First-principles data

Within PBEsol, Pb2Sn2Se2TeS (space group Cm) (+0.8% uniaxial strain along [010]) is found to have a mean atomic volume of 27.9 Å^3/atom.

Within AM05, NiAs-type MgTe (space group No. 194) (+1% biaxial strain in the (0001) plane) is found to have a mean atomic volume of 26.3 Å^3/atom. Experimentally, unstrained MgTe (P63mc) has a volume of 33.00 Å³/atom (diffraction).

Within HISS+SOC, Cs$_{4}$AgI$_{3}$ (space group No. 65) (at 2 GPa) is found to have a mean atomic volume of 49.9 Å^3/atom.

Ga2AlN3 (space group Imm2) (+2% biaxial strain in the (001) plane) was studied in mBEEF, where its mean atomic volume equals 11.2 Å^3/atom.